MgCd3ZnTe5 (space group R3m) by DFT-HSE06 → computed smallest direct gap 1.772 eV
CN (space group Pnnm, No. 58), -0.5% isotropic strain within the (010) plane by DD-r2SCANH → computed smallest direct gap 6.569 eV
AlPO4 (space group I-4) by HSE06@PBE → computed smallest direct gap 7.657 eV
tetradymite Bi₂Te₂S, shear strain of +2.4% between the [112̄0] and [0001] directions by B3LYP → computed smallest direct gap 1.146 eV [measured: unstrained Bi2Te2S (R-3m): band gap 0.22 eV (polycrystal, from the Seebeck coefficient against temperature)]
SnClBr₃ (space group Cc, No. 9) by B1WC → computed smallest direct gap 2.784 eV
Sr4ZnCdBi4 (space group Cm), +3.6% biaxial strain in the (001) plane, other dimensions held by PBE0 (remark: doubtful) → computed smallest direct gap 0.779 eV
NaCl, +0.8% isotropic strain within the (110) plane by DD-RSH-CAM → computed smallest direct gap 8.701 eV [measured: unstrained NaCl (NaCl type, Fm-3m): band gap 8.5 eV]
Ca3Ta2O8 (space group R-3m) by DD-RSH-CAM+SOC → computed smallest direct gap 7.370 eV
Pb₃ZnS₂Se₂ (space group R3m, No. 160) by LDA+SOC → computed smallest direct gap 0.625 eV
PbO₂ (space group I4/m, No. 87), uniaxial ε_[110] = -4.5%, ε_⊥ = 0 by DSH+SOC → computed smallest direct gap 2.719 eV
CaY₂O₄ (space group Fd3̄m, No. 227) by r2SCAN+D3(BJ) → computed smallest direct gap 4.920 eV
Ca3SnSe4 (space group P4/mmm), -0.8% biaxial strain in the (001) plane by DFT-HSE06 → computed smallest direct gap 0.656 eV, strain energy per atom 1.426 meV atom⁻¹, average in-plane stress (σ_xx + σ_yy)/2 (tensile > 0) -1.098 GPa
ordered Ba₂Sn₀.₅Si₀.₅Se₄ (space group Pm, No. 6), in the Ba₄SnSiS₈ lattice by r2SCAN+rVV10 → computed smallest direct gap 1.707 eV
SiC (space group P3m1, No. 156), +1.5% isotropic strain within the (112̄0) plane by DFT-HSE06 → computed smallest direct gap 3.763 eV, strain energy per atom 8.311 meV atom⁻¹, average in-plane stress (σ_xx + σ_yy)/2 (tensile > 0) 8.446 GPa [measured: unstrained SiC (cubic, F-43m): smallest direct gap 6.0 eV (300 K)]
cubic Na₃Sb, uniaxial ε_[001] = +1%, ε_⊥ = 0 by vdW-DF3-opt1 → computed smallest direct gap 0.489 eV [measured: unstrained Na3Sb (α, P63/mmc): band gap 1.1 eV]
Zn2HfSnO6 (space group R3) by rev-vdW-DF2 → computed smallest direct gap 2.670 eV
TiP₂O₆F₂ (space group P3̄, No. 147) by HISS → computed smallest direct gap 5.519 eV
LiVN₂ (space group I4̄2d, No. 122) by DFT (LDA) → computed smallest direct gap 1.679 eV
CsKAuBi (space group Ama2, No. 40) by GW (G₀W₀@r2SCAN) → computed smallest direct gap 1.696 eV
Fr₂KScI₆ (space group Fm3̄m, No. 225) by DFT-HSE06 → computed smallest direct gap 3.548 eV
ordered Ga₀.₅Al₀.₅Sb (space group R3m, No. 160), -1.2% isotropic strain within the (0001) plane by CAM-B3LYP → computed smallest direct gap 3.514 eV
Ca₃NSb (space group Pm3̄m, No. 221), at p = 4.5 GPa by HSE06@PBE → computed smallest direct gap 1.213 eV
RhScBr₆ (space group C2, No. 5), in the RhAlBr₆ lattice by HSE06+D3 → computed smallest direct gap 3.073 eV
CdZrO₃ (space group Pnma, No. 62), in the CaZrO₃ lattice by r2SCAN-L → computed smallest direct gap 2.749 eV
CdHg2Se3 (space group P3m1) by B3LYP → computed smallest direct gap 0.416 eV
rutile GeO₂ (space group P4₂/mnm, No. 136), uniaxial strain ∥ [001]: +2% by DFT-HSE06 → computed smallest direct gap 3.462 eV [measured: unstrained GeO2 (rutile, P42/mnm): band gap 4.6 eV (single crystal, spectroscopic ellipsometry)]
YInN₂ (space group I4̄2d, No. 122) by HSE12 → computed smallest direct gap 2.984 eV
Rb₂NaTa₃O₉ (space group P3̄m1, No. 164) by DFT-r2SCAN → computed smallest direct gap 2.807 eV
HfP₂O₆F₂ (space group P3̄m1, No. 164) by HSE06+D3 → computed smallest direct gap 6.740 eV
Li2YInSeS3 (space group Pm) by M06-HF → computed smallest direct gap 7.052 eV
Sr₂ThLi₂Te₅ (space group C2/m, No. 12) by AM05+SOC → computed smallest direct gap 0.977 eV
Ca₂BiSbO₆ (space group C2/m, No. 12), in the Ca₂InSbO₆ lattice by DFT-PBEsol → computed smallest direct gap 3.076 eV